DFT results

* iron dioxide in Fd-3m: DFT-PBEsol net moment 0.67 μB per atom
* FePd4 in R-3m: DFT-PBE net moment 0.81 μB per atom
* Rb2K4Fe2O5 in C2/m: DFT (r2SCAN) net moment 0.00 μB per atom
* Fe3Co7 in Amm2, ε_biax = -1% in the (001) plane: DFT-PBEsol net moment 1.73 μB per atom
* LaFe6Co6B6 in R-3m: DFT-PBE net moment 0.58 μB per atom
* rutile-type nickelous fluoride, ε_biax = +2.4% in the (001) plane: B3LYP net moment 0.00 μB per atom
* K6MnCl8 in Fm-3m: PBE+U net moment 0.33 μB per atom
* CdCoO3 in P4/mmm, started as P4/mmm: LDA+U net moment 0.48 μB per atom
* B2 cobalt monosilicide: DFT-PBE net moment 0.26 μB per atom
* Ti2NbCo2Al3 in Pmm2, [100] axis strained by -3.6%, remaining dimensions unchanged: DFT-PBE net moment 0.12 μB per atom
* MnGaGe in P4/nmm, (100) in-plane biaxial strain of +1%, no out-of-plane cell relaxation: DFT (LDA) net moment 0.77 μB per atom [experimental value: unstrained MnGaGe (P4/nmm): net moment = 0.553 μB/atom (at 4.2 K, from the saturation magnetisation)]
* CoMg2 in P-3m1: DFT (r2SCAN) net moment 0.46 μB per atom